Calculated properties

Compound	Space group	System	Theory	Remark	Result	measured
C15 yttrium dialuminide	-	-	optB88-vdW	-	formation enthalpy -0.58 eV per atom	formation enthalpy = -160.4 kJ/mol (Calvet calorimetry)
TaZrGe2	R-3m	-	r2SCAN meta-GGA	-	volume 19.1 A^3/atom	-
Zn2STe	P3m1	-	PBEsol on HSE06 bands+SOC	-	mobility of holes parallel to the basal plane at T = 300 K 215.0 cm2/V·s; hole mobility parallel to c at T = 300 K 29.59 cm2/V·s; mean in-plane hole mobility at 300 K (plane of strain) 215.0 cm2/V·s; hole mobility perpendicular to the strained plane at 300 K 29.59 cm2/V·s	-
tetragonal yttrium dicarbide	I4/mmm	[001] axis strained uniaxially by -1%	r2SCAN meta-GGA	-	volume 13.8 A^3/atom	unstrained YC2 (I4/mmm): volume = 13.95 Å³/atom (diffraction)
alpha-magnesium bismuthide	P-3m1	-	DFT (PBEsol)	-	B_0 40 GPa	bulk modulus = 37 GPa (trigonal CaAl2Si2-type, 300 K, equation of state fit to powder XRD)
niobium iron antimonide half-Heusler	-	-	GW (G0W0 from PBEsol)	-	calculated minimum direct band gap 0.908 eV	-
antifluorite rubidium selenide	Fm-3m	-	PET-OMat-S (machine-learned potential)	-	volume 44.7 A^3/atom	volume = 42.97 Å³/atom (diffraction)
ZnCdS2	P-4m2	-	PET-OMAD-S (machine-learned potential)	-	B_0 68 GPa	-
Al2PSb	R3m	-	DFT (PBEsol)	-	B_0 66 GPa	-
rock-salt scandium antimonide	-	-	RPBE	-	volume 26.4 A^3/atom	volume = 25.14 Å³/atom (diffraction)
AlB2-type tantalum diboride	P6/mmm	-	DFT (PBEsol)	-	D(E) averaged from about 0.2 eV below to about 0.2 eV above E_F 0.322 states/eV per atom; mean Fermi speed 8.935 10⁵ m/s; isotropic shear modulus μ (Hill approximation) 212.9 GPa; VRH Young's modulus 522.4 GPa; elastic modulus C11 624.5 GPa; elastic modulus C12 148.3 GPa	shear modulus = 228 GPa (powder), Young's modulus = 550 GPa
InAlN2	R-3m	-	r2SCAN meta-GGA	doubtful	m_h* (harmonic average over directions) 0.705 mₑ	-
V3Sb	Pm-3n	keeping the Nb3Sb lattice	DFT (PBEsol)	doubtful	D(E) averaged from about 0.2 eV below to about 0.2 eV above E_F 0.830 states/eV per atom	-
Si2As2O	Cmc2_1	-	DFT (PBEsol)	without LO-TO splitting	maximum zone-center phonon frequency (no LO-TO splitting) 854 cm^-1	-
AlGaN2	R-3m	keeping the InAlN2 lattice	DFT (PBEsol)	-	mean nearest-neighbor separation 2.169 Å; average Ga-site bond length (6 nearest neighbors) 2.218 Å	-
Ru3TaTi2	P4/mmm	-	vdW-DF-cx	doubtful: it includes the strain energy of another functional's geometry	formation enthalpy -0.64 eV per atom	-
Re3Ta2	R-3m	-	r2SCAN meta-GGA	-	B_0 310 GPa	-
TiTaC2	P4/mmm	superlattice, 1/1 stacking	DFT-LDA	-	D(E) averaged from about 0.4 eV below to about 0.4 eV above E_F 0.286 states/eV per atom	-
rock-salt rubidium bromide	-	at a pressure of 3 GPa	PET-OMAD-S (machine-learned potential)	-	isotropic shear modulus μ (Hill approximation) 8.33 GPa; VRH Young's modulus 22.77 GPa; elastic modulus C11 70.00 GPa; elastic modulus C12 7.40 GPa; elastic modulus C44 1.88 GPa; Poisson's ratio ν_H in the Hill approximation 0.366	RbBr (Fm-3m) at ambient pressure: Young's modulus = 17 GPa (polycrystal, 298 K); RbBr (NaCl structure, Fm-3m) at ambient pressure: shear modulus = 6.46 GPa (polycrystal, 298 K, Voigt-Reuss-Hill average of single-crystal constants, from single-crystal elastic constants), Poisson's ratio = 0.298 (polycrystal, 298 K, Voigt-Reuss-Hill average of single-crystal constants, from single-crystal elastic constants); RbBr (NaCl type, Fm-3m) at ambient pressure: C44 = 3.84 GPa (single crystal, 298 K, adiabatic); RbBr (fcc, Fm-3m) at ambient pressure: C12 = 4.93 GPa (single crystal, 300 K, adiabatic, ultrasonic); RbBr (rock-salt, Fm-3m) at ambient pressure: C11 = 31.7 GPa (single crystal, 300 K)
silver aluminum sulfide (AgAlS2)	P3m1	-	HSE06@PBE	-	calculated minimum direct band gap 3.003 eV	AgAlS2 (chalcopyrite, I-42d): band gap = 3.13 eV
Ge3C	P-4m2	-	revPBE	-	D(E) averaged from about 0.2 eV below to about 0.2 eV above E_F 0.108 states/eV per atom; isotropic shear modulus μ (Hill approximation) 58.23 GPa; VRH Young's modulus 141.0 GPa; elastic modulus C11 149.2 GPa; elastic modulus C12 41.66 GPa; elastic modulus C13 48.69 GPa	-
rock-salt lithium chloride	Fm-3m	(001)-plane biaxial strain: +3.6%, cell clamped out of plane	DFT (PBEsol)	-	m_e* 0.46 mₑ	-
alpha-molybdenum diboride	P6/mmm	-	DFT (PBEsol)	-	Debye characteristic temperature from elastic data 767.6 K	MoB2 (phase not stated): Debye temperature = 534 K (calorimetric, low-temperature heat capacity)
zinc-blende gallium phosphide	F-43m	-	DFT-LDA	-	calculated band gap 1.43 eV	band gap = 2.27 eV (zincblende, 300 K)
InScN2	P-4m2	biaxially strained by +0.5% in the (001) plane	PBEsol on HSE06 bands+SOC	-	isotropically averaged electron mobility μ_e at 300 K 613.6 cm2/V·s; average electron mobility in the strained plane at 300 K 670.1 cm2/V·s; out-of-plane electron mobility at 300 K under in-plane strain 500.5 cm2/V·s; isotropically averaged hole mobility (T = 300 K) 42.44 cm2/V·s; mean in-plane hole mobility at 300 K (plane of strain) 39.53 cm2/V·s; hole mobility perpendicular to the strained plane at 300 K 48.26 cm2/V·s	-
wurtzite ZnS	P63mc	started as wurtzite	DFT (PBEsol)	without LO-TO splitting	maximum zone-center phonon frequency (no LO-TO splitting) 337 cm^-1	ZnS (F-43m): highest zone-centre phonon = 277.5 cm⁻¹ (16 K, Raman scattering)
L12 PtPd3	Pm-3m	-	DFT (PBEsol)	-	volumetric mass density 14.61 g/cm3; mean nearest-neighbor separation 2.744 Å; a-axis lattice constant 3.881 Å; mean interatomic distance between palladium and its 12 nearest neighbouring atoms 2.744 Å; mean interatomic distance between platinum and its 12 nearest neighbouring atoms 2.744 Å	-
CsAu	Pm-3m	+1% biaxial strain in the (001) plane	DFT (PBEsol)	-	volumetric mass density 7.605 g/cm3; mean nearest-neighbor separation 3.604 Å; minimum first-shell coordination distance d_min of Cs 3.604 Å; longest Cs bond length in the first coordination shell 3.604 Å; out-of-plane strain ε_⊥ for the (001) orientation -1.049 %	unstrained CsAu (CsCl type, Pm-3m): density = 7.065 g/cm³
RuSc	Pm-3m	keeping the TiRu lattice	DFT (PBEsol)	-	elastic modulus C44 73.88 GPa; direction-averaged Drude plasma frequency 8.174 eV; direction-averaged ρλ 5.994 10⁻¹⁶ Ω m²; Poisson's ratio ν_H in the Hill approximation 0.345; polycrystalline longitudinal sound velocity 6.477 km/s; speed of sound (shear waves, polycrystal) 3.149 km/s	-
galena (lead sulfide)	Fm-3m	-	PET-OMAD-S (machine-learned potential)	-	isotropic shear modulus μ (Hill approximation) 25.23 GPa; VRH Young's modulus 65.36 GPa; elastic modulus C11 136.2 GPa; elastic modulus C12 11.69 GPa; elastic modulus C44 12.34 GPa; Poisson's ratio ν_H in the Hill approximation 0.295	shear modulus = 33 GPa (cubic, 293 K, polycrystal average from single-crystal data), Young's modulus = 70.2 GPa (rock salt, ultrasonic sound velocity), C11 = 127 GPa (rock salt, 300 K), C12 = 29.8 GPa (galena, single crystal, 298 K), C44 = 25 GPa (galena, single crystal, 298 K), Poisson's ratio = 0.28 (300 K, ultrasonic pulse-echo)
In2AlSc	P4/mmm	-	DFT (PBE)	-	volume 21.1 A^3/atom	-
germanium carbide (GeC)	R-3m	-	DFT (PBEsol)	-	volume 12.3 A^3/atom	-